Simulation summary

| Formula | Symmetry | System | Functional | Remark | Result | measured |
|---|---|---|---|---|---|---|
| SnSi11 | P31m, No. 157 | point defect O_i (q = 0), 36-atom supercell | HSE06 | - | calculated maximum gap around the Fermi energy 0.886 eV; calculated HOMO-LUMO energy gap ΔEHL 0.886 eV | - |
| KGeH3 | P21/m, No. 11 | point defect Sb_Ge, substituted fraction x = 1/6 | HSE06 | - | calculated maximum gap around the Fermi energy 1.676 eV; calculated HOMO-LUMO energy gap ΔEHL 0.846 eV; largest atomic spin magnetic moment 0.198 Bohr magnetons | - |
| TiMo4S8Se2 | - | point defect Se_Mo (q = 0) (site 3 of 4) in a sheet, 30-atom supercell | MS-PBEl | - | calculated maximum gap around the Fermi energy 0.563 eV; calculated HOMO-LUMO energy gap ΔEHL 0.068 eV | - |
| 2H-AlN | - | point defect Se_N, substituted fraction x = 1/24 | r2SCAN+rVV10 | - | calculated maximum gap around the Fermi energy 4.349 eV; calculated HOMO-LUMO energy gap ΔEHL 0.000 eV | undoped AlN (P63mc): band gap 6.0 eV (direct) |
| InAl6Sb7 | R3m, No. 160 | point defect Hg_In, substituted fraction x = 1/4 | PBEsol | doubtful: the moment doesn't fit the electron count, so bands are partly filled on this k-mesh | calculated maximum gap around the Fermi energy 0.554 eV; calculated HOMO-LUMO energy gap ΔEHL 0.000 eV | - |
| HfVF6 | Fm-3m, No. 225 | point defect Cl_F, x_Cl = 4.17% | GW (G0W0 from r2SCAN) | - | calculated maximum gap around the Fermi energy 4.846 eV; calculated HOMO-LUMO energy gap ΔEHL 4.846 eV | - |
| scheelite-type SrMoO4 | I41/a | - | DD-r2SCANH | - | calculated maximum gap around the Fermi energy 6.656 eV; calculated HOMO-LUMO energy gap ΔEHL 6.656 eV | - |
| CdHg3Zn4Te8 | Pmm2, No. 25 | point defect V_Te (q = 0) (next to 4 Zn), 32-atom supercell | HSE06 | - | calculated maximum gap around the Fermi energy 1.368 eV; calculated HOMO-LUMO energy gap ΔEHL 1.368 eV | - |
| Mg4HfSnO8 | F-43m | neutral H interstitial, 28-atom cell | TASK | - | calculated maximum gap around the Fermi energy 3.615 eV; calculated HOMO-LUMO energy gap ΔEHL 0.000 eV | - |
| Pb3SnS2Se2 | Pmm2, No. 25 | - | HSE06 | - | calculated maximum gap around the Fermi energy 0.422 eV; calculated HOMO-LUMO energy gap ΔEHL 0.422 eV | - |
| CdZnTe2 | C2, No. 5 | point defect Sb_Te (next to 2 Cd and 2 Zn), x_Sb = 16.7% | HSE06 | - | calculated maximum gap around the Fermi energy 1.339 eV; calculated HOMO-LUMO energy gap ΔEHL 0.000 eV | - |
| Cd7S2Te5 | R3m, No. 160 | point defect Cu_Cd (site 6 of 7), substituted fraction x = 1/21 | HSE06 | doubtful: the k-mesh, or the interpolation on it, may be too coarse | calculated maximum gap around the Fermi energy 0.910 eV | - |
| alpha-quartz SiO2 | P3221 | - | LDA | - | calculated maximum gap around the Fermi energy 5.717 eV; calculated HOMO-LUMO energy gap ΔEHL 5.717 eV | band gap 9.0 eV (quartz, approximate) |
| TlAsTe2 | R3m | neutral Cu interstitial, 28-atom cell | HSE06 | - | calculated maximum gap around the Fermi energy 0.616 eV; calculated HOMO-LUMO energy gap ΔEHL 0.000 eV | undoped TlAsTe2 (amorphous): optical gap 0.62 eV (300 K) |
| HgSe | - | point defect V_Hg (q = 0) in a sheet, 32-atom supercell | HSE03 | - | calculated maximum gap around the Fermi energy 1.863 eV; calculated HOMO-LUMO energy gap ΔEHL 1.863 eV | - |
| TiSn3S2Se6 | P3m1, No. 156 | point defect Al_Ti, substituted fraction x = 1/4 | r2SCAN+D3(BJ) | - | calculated maximum gap around the Fermi energy 0.305 eV; calculated HOMO-LUMO energy gap ΔEHL 0.000 eV | - |
| Ba2AuO2Cl | R-3m, No. 166 | point defect V_O (q = 0), 42-atom supercell | HSE06 | - | calculated maximum gap around the Fermi energy 2.645 eV; calculated HOMO-LUMO energy gap ΔEHL 2.645 eV | - |
| InSbGeTe4 | R3m | - | N12-SX | - | calculated maximum gap around the Fermi energy 0.417 eV; calculated HOMO-LUMO energy gap ΔEHL 0.417 eV | - |
| AgCuHgSiSe4 | I-4, No. 82 | point defect Cd_Hg, substituted fraction x = 1/4 | LC-ωPBE | - | calculated maximum gap around the Fermi energy 5.449 eV; calculated HOMO-LUMO energy gap ΔEHL 5.449 eV | - |
| Sr4N2HBr | R-3m, No. 166 | - | HSE06 | - | calculated maximum gap around the Fermi energy 2.895 eV; calculated HOMO-LUMO energy gap ΔEHL 2.895 eV | - |
| LiNb3O8 | Cm, No. 8 | point defect Mg_Li, substituted fraction x = 1/4 | LDA | - | calculated maximum gap around the Fermi energy 2.337 eV; calculated HOMO-LUMO energy gap ΔEHL 0.000 eV | undoped LiNb3O8 (P21/c): band gap 3.71 eV (powder, diffuse reflectance) |
| In4P3As | P3m1, No. 156 | point defect P_As (q = 0), 32-atom supercell | HSE06 | - | calculated maximum gap around the Fermi energy 1.154 eV; calculated HOMO-LUMO energy gap ΔEHL 1.154 eV | - |
| Si6CGe5 | C2, No. 5 | - | HSE06 | - | calculated maximum gap around the Fermi energy 0.694 eV; calculated HOMO-LUMO energy gap ΔEHL 0.694 eV | - |
| Sr4HgPb2 | R-3m, No. 166 | - | r²SCAN | - | calculated maximum gap around the Fermi energy 0.303 eV; calculated HOMO-LUMO energy gap ΔEHL 0.303 eV | - |